Simulation summary

Q: What does GGA-PBEsol give for a neutral selenium-on-platinum antisite in a sheet of Pt1 Se2 (supercell of 36 atoms, under selenium-rich conditions) (remark: doubtful: it includes the strain energy of another functional's geometry)?
A: The E_f is 0.57 eV.

Q: What does GGA-PBEsol give for the (010) surface plane of Cd1 O3 Zn2 (Imm2, No. 44) (15.0-Å-thick slab)?
A: The computed energy gap is 0.57 eV.

Q: What does optB88-vdW give for the (112̄0) surface plane of Ga2 N1 P1 (P3m1, No. 156) (3.6-Å-thick slab)?
A: The valence band maximum below the vacuum level is 5.66 eV.

Task: estimate the r2SCAN+rVV10 result for ordered Sn₀.₂₅Si₀.₂₅Ge₀.₅S₂ (C2, No. 5) (remark: doubtful: it includes the strain energy of another functional's geometry).
Answer: excess enthalpy over a mechanical mixture of C2 SiGe₃S₈ and C2 Sn₃SiS₈ 2.538 meV per atom

Q: What does GGA-PBE give for the (110) surface plane of C2 Nb1 Si1 Ta2 (I4mm, No. 107) (6.6-Å-thick slab)?
A: The surface energy per unit area is 1.75 J m⁻².

In the lab, GeSe (Pnma) shows an electron affinity of 4.27 eV (ionisation energy less the band gap).
Task: estimate the LDA result for a freestanding sheet of orthorhombic GeSe (1-layer slab).
Answer: E_vac − E_CBM 3.56 eV

Task: estimate the GGA-PBE result for the (110) surface of beta-LiPb (Pm-3m) (5.0 Å film).
Answer: N(E) within ~0.2 eV of EF 0.645 states/eV per atom

Q: What does r²SCAN give for carbon replacing nitrogen in Br1 N1 Sr2 (R3̄m, No. 166) (on 1 of 7 sublattice sites)?
A: The a-axis lattice constant is 3.971 Å, the unit-cell parameter c is 21.95 Å, the mean distance between the dopant and its 6 nearest neighbours is 2.725 Å and the atomic volume change ΔΩ/Ω0 is 1.504 %.

Task: estimate the GGA-PBEsol result for CsPbBrCl₂ perovskite (P4/mmm, No. 123) (remark: doubtful).
Answer: one-third of the trace of the high-frequency dielectric tensor 3.920 and long-wavelength refractive index n∞ averaged over polarisation directions 1.980

Task: estimate the PET-OMat-S (machine-learned potential) result for Si substituting for Ge (site 1 of 2) in YGe2NbO8 (I-4) (1 in 4).
Answer: substitutional energy -2.83 eV

Experiment gives bulk HfO2 (monoclinic, P21/c) a smallest direct gap of 5.61 eV (powder, 300 K, diffuse reflectance).
Task: estimate the HSE06@PBE result for the (010) surface plane of monoclinic HfO₂ (7.8-Å-thick slab).
Answer: computed min. direct gap 3.411 eV

Task: estimate the PBE+D3 result for a neutral missing oxygen atom (site 2 of 4) in ordered Sn₀.₅Si₀.₅O₂ (Pc, No. 7) (24-atom supercell, referenced to the pure elements).
Answer: E_f 3.07 eV